Computed values

compound, space group, case, method, remark, result, experimental value
AgCsF3, I4/mcm, -, PBEsol, -, calculated density 5.768 g/cm^3; average nearest-neighbour interatomic distance 2.314 Å; unit-cell edge length a 6.283 Å; lattice constant c 8.688 Å; average distance from the Cs site to its 12 nearest neighbors 3.120 Å, "a = 6.489, c = 8.52 Å (powder, X-ray diffraction)"
Bi4Rh3CoP4, P1, -1% biaxial strain in the (100) plane, CHGNet 0.3.0 (machine-learned potential), -, atomic volume 19.8 Å3/atom, -
CdS, R3m, -1.5% uniaxial strain along [1-100], PET-OMat-S+D3(BJ) (machine-learned potential), -, elastic strain energy 0.776 meV per atom; σ_uniaxial (tensile > 0) -0.653 GPa, -
RuW5Al6, Immm, -, MGGAC, -, theoretical electronic band gap 0.00 eV, -
ZrTa2C3, I4/mmm, +1.2% uniaxial strain along [100], optB88-vdW, -, theoretical electronic band gap 0.00 eV, -
Ni3S, C2/m, at 15 GPa, PBEsol+DMFT, -, largest paramagnetic-state d-shell local moment at long times 0.155 Bohr magnetons; largest instantaneous d-electron local moment 1.016 Bohr magnetons; quasi-particle mass in units of the bare band mass 1.581, -
CsK2I3, P-3m1, -, PBEsol, -, ΔEf -1.66 eV per atom, -
SnInO3, P-31m, -, PBEsol, -, atomic volume 17.1 Å3/atom, -
Ge2Ga2Te5, P-3m1, +1% biaxial strain in the (0001) plane, LDA, -, density of electronic states g(E) within roughly 0.2 eV on either side of the Fermi level 0.347 states/eV per atom, -
In3Sb2As, I4/mmm, -, PBEsol, -, density of electronic states g(E) within roughly 0.2 eV on either side of the Fermi level 0.549 states/eV per atom, -
Mn2LuGe2, I4/mmm, -, SCAN+rVV10, -, density of electronic states g(E) within roughly 0.2 eV on either side of the Fermi level 0.566 states/eV per atom; spin polarization ratio near the Fermi energy -41.20 %; largest local magnetic moment (spin contribution) 3.604 Bohr magnetons, "ordered moment = 2.32 μB (polycrystal, for Mn, 2 K, neutron powder diffraction)"
BaCuTeO6, P312, -, MACE-MPA-0 (machine-learned potential), -, elastic modulus C44 25.69 GPa; Poisson's ratio (Voigt–Reuss–Hill average) 0.326; longitudinal sound velocity vl (polycrystalline) 4.876 km/s; polycrystalline transverse sound velocity 2.478 km/s; Debye temperature from elastic constants 332.7 K, -
C6H12Se2, P-1, -, r2SCAN+D3(BJ), -, atomic volume 10.4 Å3/atom, -
Ca2LaYIn4Si4, C2/m, -, r2SCAN+SOC, -, density of electronic states g(E) within roughly 0.4 eV on either side of the Fermi level 0.350 states/eV per atom, -
Al3Sc2BN6, R3, on the lattice of Ga2Al3BN6, PBEsol, -, average nearest-neighbour interatomic distance 1.769 Å; average distance from the Sc site to its 4 nearest neighbors 2.047 Å, -
Ni5CoFe6, P2/m, at 6 GPa, r2SCAN, -, net spin moment 1.77 μB per atom, -
Sn2MoZrS8, C2/m, -, TM, -, density of electronic states g(E) within roughly 0.4 eV on either side of the Fermi level 0.452 states/eV per atom, -
HfZrFe4, P-3m1, -, r2SCAN, -, elastic modulus C13 79.47 GPa; elastic modulus C33 259.5 GPa; elastic modulus C44 77.73 GPa; largest local magnetic moment (spin contribution) 2.597 Bohr magnetons; Poisson's ratio (Voigt–Reuss–Hill average) 0.245; longitudinal sound velocity vl (polycrystalline) 5.279 km/s, -
Al2Pt4MnCr, P4/mmm, -, PBEsol, not the ground state, net spin moment 0.93 μB per atom, -
VHf2Te6, C2/m, -, r2SCAN+D3(BJ), -, atomic volume 29.9 Å3/atom, -
Fe4Ni5, I4/m, at 5 GPa, PBEsol, -, atomic volume 10.6 Å3/atom, -
Ga3InSb2As2, R3m, at 8 GPa, optPBE-vdW, -, atomic volume 25.3 Å3/atom, -
AlTlCs2Cl6, Fm-3m, on the lattice of Cs2TlRhCl6, PET-OMAD-S+D3(BJ) (machine-learned potential), -, Voigt–Reuss–Hill shear modulus 10.94 GPa; modulus of elasticity (Hill average) 29.62 GPa; elastic modulus C11 71.38 GPa; elastic modulus C12 14.93 GPa; elastic modulus C44 5.07 GPa; Poisson's ratio (Voigt–Reuss–Hill average) 0.354, -
NbTi2CrN4, R3m, on the lattice of CrV2NbN4, PBEsol, -, density of electronic states g(E) within roughly 0.2 eV on either side of the Fermi level 0.399 states/eV per atom; spin polarization ratio near the Fermi energy -1.77 %; largest local magnetic moment (spin contribution) 1.981 Bohr magnetons, -
Pb8AgCuAu2Ni4, C2/m, -, optB88-vdW, -, density of electronic states g(E) within roughly 0.4 eV on either side of the Fermi level 0.550 states/eV per atom, -
CuGaSiTe4, I-4, -, HSE06, -, atomic volume 29.7 Å3/atom, -
HfCo2NiO6, R3, +2.4% biaxial strain in the (0001) plane, MACE-MPA-0 (machine-learned potential), -, elastic strain energy 9.846 meV per atom; average in-plane stress (tensile positive) 6.238 GPa, -
HfGa2MgO6, R3, +3% uniaxial strain along [0001], HSE06, -, atomic volume 10.6 Å3/atom, -
ordered HgSe0.5Te0.5, P-4m2, -, PBEsol, -, atomic volume 31.8 Å3/atom, -
Pb4Zn4Se7Te, P3m1, -, LDA, doubtful: the gap is so narrow that the bands may be crossed or inverted, theoretical direct band gap 0.666 eV, -
TiMgCl6, P3, -, PET-OMAD-S (machine-learned potential), -, atomic volume 23.3 Å3/atom, -
Cd2OSe, I-42d, at 4 GPa, LDA, -, theoretical electronic band gap 0.00 eV, -